DFT results

* Y2BaSe4 (Pnma, orthorhombic): r²SCAN+rVV10 density 5.21 g/cm³, energy above competing phases -73 meV/atom, cohesive energy 5.43 eV/atom [experimental value: density = 5.17 g/cm³ (CaFe2O4 type, X-ray)]
* InZn3Sc4 (R-3m, rhombohedral): Meep, on r²SCAN wire-grid extinction ratio at 365 nm 24.1 dB, wire-grid transmittance at 365 nm 65 %
* koutekite (Cu5As2): r2SCAN meta-GGA magnetic moment 0.0 μB/atom
* calcium orthogermanate (Pnma, orthorhombic), temperature: 300: HSE06 hybrid DFT lattice thermal conductivity in its best direction at 300 K by the Boltzmann equation in HSE06 7.45 W/(m K), mean lattice thermal conductivity with one isotope of each element at 300 K by the Boltzmann equation in HSE06 6.51 W/(m K), share of the heat-carrying phonons' scattering that is by four-phonon collisions at 300 K by the Boltzmann equation in HSE06 3.0 %, free path beyond which half of the heat is carried at 300 K by the Boltzmann equation in HSE06 42.3 nm, lattice thermal conductivity along a at 300 K by the Boltzmann equation in HSE06 4.67 W/(m K), lattice thermal conductivity along b at 300 K by the Boltzmann equation in HSE06 7.08 W/(m K) [experimental value: Ca2GeO4 (cunyite, Pnma): thermal conductivity = 0.03 W/(cm K) (298 K, Cr4+-doped laser crystal)]
* AlNi3O6 (P21/m, monoclinic): r2SCAN meta-GGA largest atomic moment 0.89 μB, magnetisation 0.00 T, lead of parallel spins over the best other order -2 meV per magnetic atom
* Ir8Mn(100) surface (I4/mmm, tetragonal): r2SCAN meta-GGA surface energy 2.9 J/m2
* Cu3BaO4 (Cmmm, orthorhombic): r2SCAN meta-GGA volume 15 Å³/atom [experimental value: volume = 14.97 Å³/atom (diffraction)]
* β-sodium aluminate: the Bethe-Salpeter equation for an X-ray absorption spectrum (on r²SCAN's bands) (remark: at one of O's 2 sites) cross-section at the first peak of the O K edge by the Bethe-Salpeter equation 1.85 Mb
* Ruddlesden-Popper Ba2ZrO4 (I4/mmm): TASK calculated band gap 4.2 eV
* Ga8CoZr2 (P4/mmm, tetragonal): r2SCAN meta-GGA bulk modulus 112 GPa
* Sn3In3La2(112) surface (P4mm, tetragonal): r2SCAN meta-GGA surface energy 0.6 J/m2
* ordered W0.5Mo0.5 (Cmmm, orthorhombic): the Boltzmann equation for a metal (on r²SCAN's electron-phonon coupling, with PBEsol's spin-orbit correction) mean free path of electrons at 300 K in r2SCAN, with any correction for spin-orbit coupling 15.6 nm, phonon-limited resistivity at 300 K in r2SCAN, with any correction for spin-orbit coupling 5.70 μΩ cm, resistivity at 300 K of a square wire 8 nm wide in r2SCAN, with any correction for spin-orbit coupling 15.3 μΩ cm, Drude lifetime of the electrons at 300 K 14.9 fs, ratio of the highest to the lowest resistivity by direction in r2SCAN, with any correction for spin-orbit coupling 1.01, phonon-limited resistivity at 300 K along the best direction in r2SCAN, with any correction for spin-orbit coupling 5.68 μΩ cm